First-principles data

optB88-vdW gives Hf2Co (#164) an average volume per atom of 18 Å3/atom.

DFT-r2SCAN gives Ga5P3Se3 (#25) an average volume per atom of 22 Å3/atom.

DFT-r2SCAN predicts that Hg2Ag3 (#12) (remark: without LO-TO splitting) has a top zone-centre optical mode of 119 1/cm.

DFT-PBEsol predicts that La2Co2I (#187) has an ab-plane ρ × λ of 16.57 10⁻¹⁶ Ω m², a product of resistivity and electron mean free path along the c direction of 728.9 10⁻¹⁶ Ω m², a Poisson's ratio (Voigt–Reuss–Hill average) of 0.314, an aggregate compressional wave velocity VP of 3.777 km/s, a transverse wave speed cT in a polycrystalline solid of 1.967 km/s and a ΘD (elastic) of 226.5 K.

DFT-PBEsol predicts that Zr4GaZnC2 (P-6m2) has an E_form of -0.7 eV per atom.

DFT-HSE06 predicts that CdP2O6 (cadmium metaphosphate) (#162) has an electron effective mass of 0.38 mₑ.

DFT-r2SCAN predicts that MgCuSe2 (#8) has an average volume per atom of 23 Å3/atom.

optB88-vdW gives Ti2Mo2Se5Te3 (#156) a near-Fermi-level density of states (DOS, window half-width ≈ 0.4 eV) of 0.400 states/eV per atom.

DFT-PBEsol predicts that ScRhZn4 (F-43m) (+1.2% uniaxial strain along [001]) has a total energy per atom referenced to zero strain of 1.344 meV/atom and a tension-positive uniaxial stress of 2.530 GPa.

HSE12s predicts that LaAlGe (lanthanum aluminum germanide) (#109) has a calculated band-gap energy of 0.0 eV. In experiments on it, the band gap is 0 eV (body-centred tetragonal, LaPtSi type, metallic, no gap).

DFT-r2SCAN predicts that Cd2BeZnS3Se (#6) has a total (electronic + ionic) dielectric constant of 9.

DFT-HSE06 predicts that Zr6PtBiSb (#174) has an average volume per atom of 22 Å3/atom.